Relaxed structures from a DFT study of Co on Dy's site in Dy2O3 (Ia-3)

They can include metastable forms and reference structures, such as a clean host or a free molecule. Learned potentials proposed many of the starting structures, and made any amorphous part.

A periodic cell (CoDy31O48, charge -4), relaxed in r2SCAN with forces of up to 0.28 eV/Å left:
80
Lattice="0 0 -10.5989 0 10.5989 0 10.5989 0 0" pbc="T T T"
Dy 2.666 2.967 -10.59
Dy 0.005 5.295 -10.589
Dy 5.29 5.313 -10.573
Dy 7.957 7.598 -10.591
Dy 0.058 0.059 -10.471
Dy 5.278 10.555 -10.54
O 4.003 1.513 -9.796
O 6.776 3.927 -9.567
O 1.52 6.624 -9.59
O 9.088 9.217 -9.602
O 4.453 8.845 -9.427
O 9.414 1.643 -9.278
O 1.455 9.388 -9.282
O 1.043 3.81 -9.231
O 6.402 6.746 -9.213
O 6.698 1 -9.095
O 3.919 4.278 -9.094
O 9.251 6.335 -9.115
Dy 5.266 2.568 -8.313
Dy 0.048 8.033 -8.26
Dy 2.293 5.295 -7.956
Dy 7.617 5.296 -7.957
Co 1.3 10.595 -7.957
Dy 8.402 10.594 -7.955
Dy 0.043 2.558 -7.65
Dy 5.264 8.022 -7.6
O 9.251 4.257 -6.797
O 3.919 6.312 -6.818
O 6.697 9.589 -6.818
O 6.401 3.845 -6.697
O 1.042 6.778 -6.68
O 1.451 1.205 -6.632
O 9.413 8.946 -6.633
O 4.449 1.744 -6.487
O 9.086 1.372 -6.31
O 1.521 3.968 -6.321
O 6.776 6.665 -6.346
O 4.002 9.078 -6.118
Dy 5.277 0.036 -5.374
Dy 0.059 10.531 -5.442
Dy 2.69 2.315 -5.293
Dy 7.96 2.993 -5.322
Dy 0.005 5.294 -5.321
Dy 5.291 5.28 -5.337
Dy 2.665 7.626 -5.326
Dy 7.887 8.274 -5.274
O 9.087 6.652 -4.253
O 6.828 1.397 -4.231
O 3.824 3.952 -4.227
O 1.495 9.198 -4.247
O 1.031 1.471 -3.901
O 9.556 3.806 -3.929
O 4.267 6.771 -3.931
O 6.334 9.138 -3.906
O 3.929 1.05 -3.765
O 6.675 4.262 -3.812
O 1.363 6.336 -3.794
O 9.224 9.528 -3.814
Dy 5.306 2.629 -2.991
Dy 10.595 7.972 -2.997
Dy 2.998 5.293 -2.657
Dy 8.293 5.296 -2.655
Dy 2.281 10.597 -2.657
Dy 7.625 10.596 -2.657
Dy 10.596 2.619 -2.315
Dy 5.305 7.964 -2.322
O 9.224 1.063 -1.498
O 1.361 4.256 -1.52
O 6.674 6.33 -1.502
O 3.926 9.542 -1.548
O 6.335 1.454 -1.407
O 4.27 3.821 -1.381
O 9.557 6.785 -1.381
O 1.032 9.12 -1.412
O 1.494 1.392 -1.064
O 9.086 3.94 -1.058
O 3.821 6.639 -1.088
O 6.83 9.196 -1.086
Dy 7.888 2.316 -0.037
Dy 2.692 8.275 -0.018

A periodic cell (CoDy31O48, charge -4, atomic moments summing to 1.6 μB), relaxed in r2SCAN with forces of up to 0.14 eV/Å left:
80
Lattice="0 0 -10.5989 0 10.5989 0 10.5989 0 0" pbc="T T T"
Dy 2.635 2.958 -10.562
Dy 0.01 5.328 -10.592
Dy 5.287 5.315 -10.573
Dy 7.971 7.623 -10.566
Dy 0.088 0.114 -10.5
Dy 5.291 10.56 -10.549
O 4.045 1.539 -9.839
O 6.779 3.93 -9.564
O 1.531 6.655 -9.575
O 9.123 9.249 -9.556
O 4.437 8.879 -9.403
O 9.42 1.599 -9.256
O 1.401 9.418 -9.287
O 1.018 3.871 -9.23
O 6.401 6.759 -9.211
O 6.691 1.01 -9.092
O 3.916 4.28 -9.092
O 9.253 6.343 -9.103
Dy 5.256 2.578 -8.314
Dy 0.076 8.032 -8.215
Dy 2.293 5.299 -7.951
Dy 7.619 5.304 -7.953
Co 1.494 10.52 -7.885
Dy 8.327 10.591 -7.948
Dy 0.059 2.592 -7.669
Dy 5.256 8.022 -7.591
O 9.253 4.254 -6.803
O 3.913 6.321 -6.816
O 6.686 9.591 -6.81
O 6.4 3.843 -6.695
O 1.01 6.711 -6.675
O 1.395 1.204 -6.641
O 9.391 8.983 -6.644
O 4.437 1.72 -6.502
O 9.115 1.356 -6.355
O 1.526 3.945 -6.324
O 6.774 6.668 -6.341
O 4.062 9.059 -6.058
Dy 5.294 0.042 -5.353
Dy 2.619 7.662 -5.361
Dy 0.093 10.474 -5.429
Dy 2.701 2.307 -5.299
Dy 7.966 2.979 -5.335
Dy 0.008 5.276 -5.307
Dy 5.281 5.289 -5.333
Dy 7.898 8.269 -5.27
O 6.851 1.397 -4.228
O 3.816 3.945 -4.23
O 9.09 6.646 -4.244
O 1.506 9.195 -4.187
O 1.055 1.471 -3.913
O 9.541 3.794 -3.932
O 4.268 6.776 -3.929
O 6.363 9.14 -3.894
O 3.948 1.06 -3.761
O 6.676 4.265 -3.815
O 1.362 6.334 -3.795
O 9.24 9.512 -3.805
Dy 5.315 2.639 -2.979
Dy 0.01 7.967 -2.973
Dy 2.307 0.001 -2.654
Dy 7.649 0.001 -2.653
Dy 3.003 5.305 -2.657
Dy 8.288 5.297 -2.649
Dy 0.012 2.634 -2.336
Dy 5.312 7.964 -2.327
O 9.245 1.082 -1.498
O 1.362 4.269 -1.517
O 6.679 6.34 -1.491
O 3.946 9.544 -1.541
O 6.367 1.468 -1.405
O 4.271 3.831 -1.381
O 9.544 6.804 -1.372
O 1.051 9.128 -1.392
O 1.507 1.408 -1.11
O 9.096 3.948 -1.053
O 3.819 6.655 -1.078
O 6.85 9.206 -1.077
Dy 7.908 2.324 -0.025
Dy 2.703 8.29 -0.009

A periodic cell (CoDy31O48, charge -3, atomic moments summing to 1.1 μB), relaxed in r2SCAN with forces of up to 0.18 eV/Å left:
80
Lattice="0 0 -10.5989 0 10.5989 0 10.5989 0 0" pbc="T T T"
Dy 5.295 5.31 -10.577
Dy 7.953 7.607 -10.589
Dy 0.043 0.051 -10.546
Dy 5.273 10.559 -10.547
O 3.998 1.515 -9.801
O 6.783 3.92 -9.566
O 1.514 6.632 -9.581
O 9.106 9.232 -9.565
O 4.427 8.866 -9.412
O 9.466 1.577 -9.257
O 1.386 9.396 -9.267
O 1.036 3.812 -9.238
O 6.398 6.753 -9.216
O 6.691 1.008 -9.097
O 3.917 4.279 -9.099
O 9.252 6.335 -9.109
Dy 5.254 2.577 -8.313
Dy 0.029 7.971 -8.26
Dy 2.299 5.295 -7.956
Dy 7.605 5.298 -7.956
Dy 8.32 10.592 -7.955
Co 1.505 10.571 -7.934
Dy 0.02 2.633 -7.642
Dy 5.253 8.015 -7.6
O 9.249 4.261 -6.8
O 3.916 6.313 -6.815
O 6.686 9.584 -6.816
O 1.384 1.21 -6.656
O 6.399 3.84 -6.697
O 1.033 6.771 -6.675
O 9.448 9.005 -6.654
O 4.426 1.726 -6.501
O 9.105 1.36 -6.35
O 1.513 3.962 -6.328
O 6.779 6.672 -6.347
O 3.998 9.077 -6.114
Dy 5.27 0.033 -5.366
Dy 0.051 10.529 -5.382
Dy 2.696 2.317 -5.301
Dy 7.952 2.984 -5.324
Dy 0.006 5.295 -5.306
Dy 5.293 5.282 -5.335
Dy 2.664 7.623 -5.321
Dy 7.9 8.281 -5.287
O 9.088 6.659 -4.253
O 6.832 1.39 -4.238
O 3.814 3.945 -4.235
O 1.493 9.2 -4.238
O 1.032 1.467 -3.91
O 9.55 3.799 -3.936
O 4.267 6.769 -3.929
O 6.35 9.127 -3.911
O 3.928 1.054 -3.768
O 6.677 4.259 -3.816
O 1.361 6.335 -3.79
O 9.234 9.539 -3.816
Dy 5.311 2.633 -2.989
Dy 10.596 7.962 -2.992
Dy 3.001 5.297 -2.657
Dy 8.29 5.294 -2.655
Dy 2.295 10.595 -2.657
Dy 7.619 10.595 -2.659
Dy 10.597 2.628 -2.323
Dy 5.308 7.959 -2.325
O 9.234 1.05 -1.498
O 1.36 4.256 -1.525
O 6.677 6.334 -1.497
O 3.927 9.539 -1.542
O 6.355 1.467 -1.401
O 4.271 3.825 -1.387
O 9.551 6.791 -1.376
O 1.03 9.122 -1.403
O 1.491 1.39 -1.069
O 9.091 3.93 -1.056
O 3.815 6.647 -1.076
O 6.832 9.201 -1.078
Dy 7.907 2.307 -0.022
Dy 2.67 2.974 0.001
Dy 0.007 5.298 -0.005
Dy 2.697 8.275 -0.012

A periodic cell (CoDy31O48, charge -3, atomic moments summing to 2.7 μB), relaxed in r2SCAN with forces of up to 0.17 eV/Å left:
80
Lattice="0 0 -10.5989 0 10.5989 0 10.5989 0 0" pbc="T T T"
Dy 0.025 0.012 -10.579
Dy 5.286 5.318 -10.569
Dy 7.947 7.604 -10.58
Dy 2.697 8.322 -10.581
Dy 5.276 10.581 -10.572
O 3.981 1.52 -9.787
O 6.786 3.918 -9.559
O 1.516 6.675 -9.567
O 9.112 9.231 -9.544
O 4.399 8.944 -9.371
O 9.556 1.497 -9.225
O 1.032 3.813 -9.24
O 6.371 6.777 -9.205
O 6.708 1.025 -9.094
O 3.909 4.278 -9.09
O 9.256 6.346 -9.11
O 1.363 9.575 -9.106
Dy 5.259 2.604 -8.31
Dy 0.044 7.978 -8.261
Dy 2.309 5.299 -7.951
Dy 7.611 5.298 -7.956
Dy 8.29 10.574 -7.929
Dy 0.032 2.619 -7.615
Dy 5.267 7.995 -7.629
Co 2.444 10.047 -7.512
O 1.375 1.044 -6.801
O 9.255 4.234 -6.812
O 3.92 6.368 -6.798
O 6.654 9.566 -6.792
O 6.395 3.869 -6.677
O 1.016 6.726 -6.681
O 9.508 9.058 -6.661
O 4.399 1.707 -6.539
O 1.514 3.911 -6.363
O 6.803 6.702 -6.424
O 9.115 1.351 -6.35
O 3.795 9.247 -6.305
Dy 5.264 0.057 -5.363
Dy 0.056 10.537 -5.36
Dy 2.679 2.299 -5.345
Dy 7.936 2.98 -5.325
Dy 0.014 5.271 -5.299
Dy 2.611 7.63 -5.347
Dy 5.371 5.387 -5.243
Dy 7.862 8.249 -5.217
O 6.797 1.392 -4.271
O 9.201 6.677 -4.306
O 3.801 3.959 -4.246
O 1.493 9.213 -4.203
O 1.022 1.484 -3.938
O 9.528 3.805 -3.939
O 4.168 6.838 -3.936
O 6.284 9.234 -3.926
O 3.902 1.059 -3.793
O 6.675 4.186 -3.799
O 1.362 6.339 -3.811
O 9.221 9.544 -3.794
Dy 5.286 2.646 -2.998
Dy 0.003 7.955 -2.995
Dy 7.598 0.02 -2.667
Dy 2.987 5.323 -2.664
Dy 8.225 5.381 -2.724
Dy 2.307 0.006 -2.644
Dy 5.373 7.906 -2.366
Dy 10.577 2.66 -2.325
O 9.235 1.054 -1.49
O 1.352 4.271 -1.531
O 3.933 9.562 -1.532
O 6.372 1.504 -1.394
O 4.257 3.841 -1.389
O 6.682 6.3 -1.387
O 9.541 6.811 -1.386
O 1.038 9.118 -1.357
O 1.48 1.396 -1.057
O 3.808 6.676 -1.058
O 6.848 9.207 -1.087
O 9.089 3.94 -1.046
Dy 7.939 2.309 -0.005
Dy 2.671 2.997 -0.012
Dy 10.588 5.308 -0.019

A periodic cell (CoDy31O48, charge -1, atomic moments summing to 2.9 μB), relaxed in r2SCAN with forces of up to 0.18 eV/Å left:
80
Lattice="0 0 -10.5989 0 10.5989 0 10.5989 0 0" pbc="T T T"
Dy 0.025 0.017 -10.573
Dy 5.293 5.311 -10.597
Dy 2.65 8.323 -10.562
Dy 5.26 0.015 -10.537
O 3.935 1.512 -9.737
O 6.797 3.941 -9.57
O 1.487 6.674 -9.556
O 9.105 9.232 -9.557
O 9.561 1.5 -9.222
O 1.036 3.807 -9.231
O 6.328 6.828 -9.228
O 4.18 9.149 -9.164
O 6.701 1.04 -9.091
O 3.916 4.3 -9.105
O 9.221 6.347 -9.115
O 1.365 9.56 -9.057
Dy 5.258 2.614 -8.312
Dy 10.594 7.949 -8.291
Dy 2.3 5.298 -7.957
Dy 7.598 5.303 -7.953
Dy 8.302 10.596 -7.948
Co 2.756 10.275 -7.802
Dy 0.055 2.605 -7.614
Dy 5.261 7.993 -7.61
O 1.46 0.929 -6.84
O 9.249 4.239 -6.824
O 3.912 6.359 -6.799
O 6.672 9.556 -6.802
O 6.375 3.837 -6.689
O 1.034 6.787 -6.67
O 9.549 9.088 -6.667
O 4.379 1.615 -6.584
O 1.506 3.899 -6.353
O 9.143 1.365 -6.346
O 6.782 6.685 -6.346
O 3.751 9.252 -6.333
Dy 5.274 0.024 -5.351
Dy 2.69 2.268 -5.346
Dy 7.947 2.986 -5.324
Dy 0.001 5.282 -5.308
Dy 5.294 5.288 -5.322
Dy 2.648 7.61 -5.3
Dy 7.934 8.293 -5.296
Dy 0.029 10.578 -5.308
O 6.801 1.375 -4.265
O 3.796 3.925 -4.263
O 9.102 6.664 -4.261
O 1.494 9.212 -4.231
O 1.043 1.484 -3.946
O 9.546 3.798 -3.941
O 4.256 6.799 -3.933
O 6.341 9.107 -3.929
O 3.925 1.034 -3.79
O 6.67 4.255 -3.818
O 1.363 6.342 -3.813
O 9.232 9.549 -3.805
Dy 5.301 2.646 -2.996
Dy 10.597 7.947 -2.986
Dy 2.996 5.309 -2.658
Dy 8.284 5.293 -2.657
Dy 2.308 0.001 -2.642
Dy 7.598 0.004 -2.649
Dy 10.595 2.641 -2.321
Dy 5.293 7.968 -2.304
O 9.234 1.035 -1.486
O 1.355 4.27 -1.528
O 6.669 6.348 -1.506
O 3.918 9.555 -1.475
O 6.356 1.498 -1.381
O 4.262 3.841 -1.398
O 9.546 6.792 -1.378
O 1.036 9.106 -1.351
O 1.486 1.386 -1.061
O 9.1 3.922 -1.055
O 6.797 9.222 -1.053
O 3.796 6.691 -1.037
Dy 7.939 2.303 -0.001
Dy 2.667 3.004 -0.012
Dy 10.593 5.296 -0.007
Dy 7.943 7.617 -0.006

A periodic cell (CoDy31O48, charge +1, atomic moments summing to 1 μB), relaxed in r2SCAN:
80
Lattice="0 0 -10.5989 0 10.5989 0 10.5989 0 0" pbc="T T T"
Dy 5.287 0.027 -10.578
Dy 0.049 0.066 -10.572
Dy 2.614 2.984 -10.584
Dy 7.957 7.633 -10.586
Dy 2.676 8.349 -10.55
O 6.782 3.936 -9.551
O 9.191 9.251 -9.55
O 1.503 6.717 -9.54
O 3.576 1.265 -9.372
O 9.543 1.512 -9.224
O 1.029 3.829 -9.237
O 6.297 6.847 -9.231
O 6.656 1.06 -9.104
O 3.915 4.223 -9.103
O 9.223 6.381 -9.077
O 4.201 9.3 -9.097
O 1.594 9.691 -8.944
Dy 5.267 2.621 -8.28
Dy 0.042 7.97 -8.269
Dy 8.302 0 -7.951
Dy 2.306 5.299 -7.951
Dy 7.602 5.299 -7.951
Co 3.017 10.596 -7.955
Dy 0.044 2.627 -7.635
Dy 5.267 7.978 -7.622
O 1.587 0.911 -6.954
O 4.203 1.3 -6.805
O 9.223 4.218 -6.825
O 3.915 6.376 -6.799
O 6.656 9.54 -6.798
O 6.298 3.754 -6.673
O 1.028 6.77 -6.666
O 9.543 9.086 -6.679
O 3.575 9.334 -6.532
O 9.19 1.348 -6.352
O 1.503 3.883 -6.362
O 6.781 6.664 -6.352
Dy 2.676 2.249 -5.355
Dy 7.958 2.966 -5.317
Dy 5.29 5.305 -5.302
Dy 10.592 5.275 -5.302
Dy 2.613 7.615 -5.319
Dy 7.949 8.274 -5.301
Dy 0.052 10.534 -5.334
Dy 5.286 10.573 -5.326
O 6.771 1.344 -4.298
O 3.798 3.907 -4.277
O 9.114 6.668 -4.249
O 1.511 9.208 -4.213
O 1.059 1.486 -4.001
O 9.539 3.79 -3.94
O 4.239 6.816 -3.939
O 6.339 9.096 -3.928
O 3.932 1.026 -3.843
O 6.671 4.242 -3.819
O 1.369 6.34 -3.817
O 9.25 9.564 -3.823
Dy 5.291 2.649 -3.008
Dy 0.002 7.946 -2.968
Dy 2.322 0.001 -2.652
Dy 7.608 0 -2.653
Dy 2.99 5.299 -2.653
Dy 8.278 5.299 -2.652
Dy 0.003 2.654 -2.336
Dy 5.291 7.95 -2.296
O 9.25 1.035 -1.48
O 1.37 4.26 -1.486
O 6.671 6.357 -1.485
O 3.933 9.572 -1.46
O 6.338 1.504 -1.376
O 4.24 3.784 -1.365
O 9.539 6.809 -1.364
O 1.059 9.112 -1.302
O 1.511 1.392 -1.091
O 9.114 3.931 -1.055
O 3.798 6.692 -1.027
O 6.772 9.256 -1.006
Dy 7.948 2.326 -0.003
Dy 5.29 5.294 -0.002
Dy 10.592 5.323 -0.003

A periodic cell (CoDy31O48, charge +1, atomic moments summing to 2.9 μB), relaxed in r2SCAN with forces of up to 0.19 eV/Å left:
80
Lattice="0 0 -10.5989 0 10.5989 0 10.5989 0 0" pbc="T T T"
Dy 5.279 0.024 -10.565
Dy 0.028 0.068 -10.594
Dy 2.626 2.989 -10.593
Dy 7.952 7.632 -10.588
Dy 2.683 8.33 -10.566
O 6.781 3.934 -9.553
O 1.496 6.724 -9.536
O 9.192 9.246 -9.549
O 3.658 1.302 -9.445
O 9.545 1.515 -9.229
O 1.03 3.829 -9.239
O 6.31 6.834 -9.229
O 6.668 1.054 -9.101
O 3.915 4.233 -9.104
O 9.226 6.376 -9.074
O 4.196 9.232 -9.136
O 1.579 9.719 -8.936
Dy 5.266 2.619 -8.286
Dy 0.02 7.951 -8.266
Co 2.924 0.001 -7.952
Dy 8.305 0 -7.951
Dy 2.306 5.299 -7.951
Dy 7.595 5.3 -7.951
Dy 0.02 2.648 -7.639
Dy 5.266 7.981 -7.616
O 1.583 0.88 -6.968
O 4.199 1.369 -6.766
O 9.227 4.223 -6.829
O 3.914 6.366 -6.799
O 6.668 9.545 -6.801
O 6.312 3.766 -6.673
O 1.03 6.769 -6.665
O 9.545 9.084 -6.674
O 3.657 9.297 -6.458
O 9.193 1.353 -6.354
O 1.497 3.874 -6.366
O 6.78 6.666 -6.35
Dy 2.684 2.27 -5.336
Dy 7.952 2.967 -5.315
Dy 5.293 5.302 -5.304
Dy 10.593 5.279 -5.298
Dy 2.626 7.61 -5.31
Dy 7.941 8.274 -5.302
Dy 0.028 10.53 -5.31
Dy 5.279 10.576 -5.338
O 6.78 1.351 -4.29
O 3.795 3.907 -4.276
O 9.112 6.668 -4.249
O 1.506 9.208 -4.216
O 1.054 1.485 -4
O 9.539 3.793 -3.941
O 4.244 6.806 -3.933
O 6.338 9.099 -3.93
O 3.932 1.031 -3.833
O 6.671 4.243 -3.818
O 1.367 6.337 -3.81
O 9.246 9.562 -3.82
Dy 5.295 2.645 -3.004
Dy 0.003 7.941 -2.966
Dy 2.323 0 -2.652
Dy 7.598 0 -2.652
Dy 2.993 5.3 -2.652
Dy 8.278 5.299 -2.652
Dy 0.003 2.658 -2.338
Dy 5.295 7.954 -2.3
O 9.246 1.037 -1.485
O 1.367 4.262 -1.494
O 6.671 6.356 -1.486
O 3.932 9.568 -1.47
O 6.338 1.5 -1.374
O 4.245 3.794 -1.371
O 9.539 6.806 -1.363
O 1.054 9.114 -1.305
O 1.506 1.391 -1.088
O 9.113 3.931 -1.055
O 3.795 6.692 -1.028
O 6.78 9.248 -1.014
Dy 7.941 2.324 -0.002
Dy 5.292 5.297 0
Dy 10.593 5.319 -0.007

A periodic cell (CoDy31O48, charge +1, atomic moments summing to 4.8 μB), relaxed in r2SCAN with forces of up to 0.10 eV/Å left:
80
Lattice="0 0 -10.5989 0 10.5989 0 10.5989 0 0" pbc="T T T"
Dy 7.929 2.311 -10.597
Dy 2.613 2.981 -10.58
Dy 5.303 5.282 -10.591
Dy 7.952 7.614 -10.592
Dy 5.291 10.544 -10.569
O 6.791 3.922 -9.552
O 1.499 6.702 -9.54
O 9.166 9.235 -9.547
O 4.372 8.947 -9.384
O 3.566 1.155 -9.232
O 9.549 1.5 -9.224
O 1.036 3.823 -9.236
O 6.365 6.775 -9.218
O 6.641 1.041 -9.099
O 3.917 4.19 -9.092
O 9.246 6.361 -9.092
O 1.523 9.647 -8.973
Dy 0.007 7.934 -8.274
Dy 5.29 2.626 -8.227
Dy 2.316 5.299 -7.952
Dy 7.61 5.301 -7.952
Dy 8.293 10.598 -7.951
Co 2.767 0.002 -7.949
Dy 5.291 7.972 -7.677
Dy 0.007 2.665 -7.629
O 1.52 0.955 -6.927
O 9.244 4.238 -6.81
O 3.917 6.407 -6.811
O 6.64 9.558 -6.803
O 6.366 3.821 -6.685
O 1.036 6.776 -6.668
O 9.551 9.101 -6.677
O 3.565 9.443 -6.673
O 4.367 1.645 -6.524
O 9.165 1.365 -6.355
O 1.498 3.899 -6.363
O 6.791 6.676 -6.35
Dy 5.289 0.054 -5.332
Dy 2.698 2.329 -5.293
Dy 7.953 2.986 -5.308
Dy 5.302 5.316 -5.314
Dy 10.592 5.288 -5.298
Dy 2.613 7.618 -5.322
Dy 7.93 8.287 -5.308
Dy 0.001 10.565 -5.288
O 6.787 1.359 -4.284
O 9.108 6.676 -4.252
O 1.515 9.224 -4.259
O 3.8 3.94 -4.244
O 1.04 1.49 -3.967
O 4.24 6.829 -3.957
O 9.55 3.801 -3.93
O 6.338 9.111 -3.932
O 3.926 1.035 -3.789
O 6.668 4.256 -3.82
O 1.388 6.358 -3.83
O 9.244 9.566 -3.814
Dy 5.3 2.648 -2.99
Dy 0 7.947 -2.98
Dy 2.31 -0.001 -2.653
Dy 7.596 0.002 -2.652
Dy 2.993 5.301 -2.651
Dy 8.281 5.298 -2.651
Dy 10.595 2.65 -2.323
Dy 5.296 7.953 -2.314
O 9.245 1.032 -1.488
O 1.388 4.239 -1.477
O 6.668 6.346 -1.486
O 3.926 9.567 -1.514
O 6.337 1.488 -1.373
O 9.547 6.8 -1.374
O 4.24 3.769 -1.348
O 1.038 9.111 -1.336
O 3.801 6.66 -1.059
O 1.516 1.376 -1.047
O 9.109 3.924 -1.049
O 6.79 9.241 -1.024
Dy 0.003 0.036 -0.014
Dy 10.594 5.313 -0.007
Dy 2.698 8.271 -0.013

A periodic cell (CoDy31O48, charge +3, atomic moments summing to 2.8 μB), relaxed in r2SCAN with forces of up to 0.17 eV/Å left:
80
Lattice="0 0 -10.5989 0 10.5989 0 10.5989 0 0" pbc="T T T"
Dy 0.032 0.071 -10.591
Dy 7.972 7.632 -10.59
Dy 2.682 8.339 -10.562
O 6.779 3.937 -9.537
O 1.502 6.738 -9.529
O 9.204 9.248 -9.546
O 3.413 1.203 -9.251
O 9.536 1.509 -9.23
O 1.022 3.855 -9.242
O 6.294 6.857 -9.234
O 6.64 1.064 -9.106
O 3.915 4.181 -9.1
O 9.219 6.379 -9.078
O 4.178 9.351 -9.077
O 1.597 9.716 -8.916
Dy 5.309 2.652 -8.261
Dy 0.019 7.944 -8.252
Co 2.982 0.004 -7.951
Dy 8.303 0 -7.952
Dy 2.308 5.3 -7.953
Dy 7.615 5.299 -7.952
Dy 0.016 2.657 -7.654
Dy 5.308 7.948 -7.643
O 1.601 0.884 -6.996
O 4.184 1.249 -6.823
O 9.218 4.22 -6.825
O 3.914 6.418 -6.802
O 6.639 9.535 -6.795
O 6.296 3.742 -6.668
O 1.022 6.743 -6.661
O 9.536 9.089 -6.673
O 3.407 9.397 -6.655
O 9.204 1.351 -6.357
O 1.502 3.859 -6.374
O 6.777 6.663 -6.366
Dy 5.363 0.004 -5.275
Dy 2.686 2.26 -5.341
Dy 7.973 2.966 -5.313
Dy 5.293 5.308 -5.299
Dy 10.586 5.262 -5.298
Dy 2.579 7.574 -5.293
Dy 7.958 8.258 -5.302
Dy 0.029 10.528 -5.31
O 6.79 1.34 -4.296
O 3.796 3.9 -4.285
O 9.12 6.663 -4.249
O 1.535 9.21 -4.228
O 1.078 1.488 -4.005
O 9.538 3.785 -3.935
O 4.239 6.807 -3.937
O 6.349 9.103 -3.925
O 3.955 1.029 -3.849
O 6.666 4.243 -3.826
O 1.377 6.339 -3.822
O 9.264 9.558 -3.82
Dy 5.295 2.659 -2.996
Dy 0.006 7.94 -2.958
Dy 2.343 0 -2.652
Dy 7.639 -0.001 -2.651
Dy 2.999 5.3 -2.65
Dy 8.276 5.3 -2.65
Dy 0.006 2.658 -2.346
Dy 5.292 7.939 -2.306
O 9.264 1.041 -1.484
O 1.378 4.26 -1.481
O 6.667 6.357 -1.478
O 3.954 9.571 -1.453
O 6.348 1.495 -1.376
O 4.238 3.791 -1.367
O 9.539 6.815 -1.369
O 1.077 9.114 -1.302
O 1.535 1.39 -1.077
O 9.12 3.935 -1.056
O 3.795 6.697 -1.02
O 6.791 9.259 -1.007
Dy 7.957 2.34 -0.004
Dy 2.579 3.025 -0.011
Dy 5.292 5.29 -0.006
Dy 10.587 5.337 -0.006
Dy 5.363 10.596 -0.027

A periodic cell (CoDy31O48, charge +3, atomic moments summing to 4.7 μB), relaxed in r2SCAN with forces of up to 0.27 eV/Å left:
80
Lattice="0 0 -10.5989 0 10.5989 0 10.5989 0 0" pbc="T T T"
Dy 7.967 7.625 -10.596
Dy 2.671 8.311 -10.586
O 6.778 3.942 -9.545
O 1.493 6.748 -9.527
O 9.172 9.246 -9.545
O 3.562 1.171 -9.264
O 9.524 1.512 -9.236
O 1.024 3.849 -9.246
O 6.295 6.85 -9.237
O 6.634 1.058 -9.109
O 3.91 4.184 -9.104
O 9.21 6.368 -9.087
O 4.177 9.28 -9.109
O 1.5 9.731 -8.879
Dy 5.323 2.672 -8.275
Dy 10.583 7.936 -8.243
Dy 2.299 5.299 -7.954
Dy 7.614 5.299 -7.952
Co 3.242 10.595 -7.952
Dy 8.287 0 -7.95
Dy 10.587 2.663 -7.663
Dy 5.322 7.925 -7.622
O 1.532 0.844 -7.053
O 4.191 1.341 -6.772
O 9.214 4.231 -6.82
O 3.911 6.407 -6.798
O 6.633 9.541 -6.794
O 6.303 3.754 -6.666
O 1.026 6.75 -6.66
O 9.525 9.088 -6.666
O 3.563 9.428 -6.633
O 9.186 1.354 -6.356
O 1.495 3.846 -6.382
O 6.778 6.66 -6.36
Dy 5.359 0.004 -5.264
Dy 2.68 2.293 -5.312
Dy 7.971 2.974 -5.307
Dy 5.298 5.309 -5.293
Dy 10.585 5.263 -5.3
Dy 2.583 7.571 -5.291
Dy 7.952 8.26 -5.293
Dy 0.006 10.527 -5.303
O 6.79 1.347 -4.287
O 3.784 3.899 -4.281
O 9.121 6.663 -4.251
O 1.535 9.214 -4.243
O 1.067 1.486 -4.011
O 9.541 3.788 -3.932
O 4.236 6.807 -3.938
O 6.34 9.105 -3.926
O 3.946 1.033 -3.838
O 6.661 4.245 -3.82
O 1.383 6.339 -3.828
O 9.253 9.55 -3.811
Dy 5.298 2.66 -2.991
Dy 0.005 7.938 -2.965
Dy 2.331 0 -2.652
Dy 7.635 0 -2.652
Dy 2.993 5.302 -2.65
Dy 8.275 5.3 -2.652
Dy 0.003 2.659 -2.341
Dy 5.295 7.942 -2.311
O 9.249 1.051 -1.495
O 1.382 4.258 -1.479
O 6.657 6.354 -1.486
O 3.943 9.568 -1.455
O 6.337 1.494 -1.376
O 4.235 3.793 -1.366
O 9.538 6.813 -1.374
O 1.065 9.11 -1.295
O 1.531 1.383 -1.063
O 9.12 3.937 -1.055
O 3.783 6.703 -1.018
O 6.787 9.254 -1.017
Dy 5.359 0.001 -0.039
Dy 10.598 0.068 -0.001
Dy 7.952 2.341 -0.011
Dy 2.581 3.025 -0.015
Dy 5.295 5.291 -0.009
Dy 10.583 5.336 -0.008
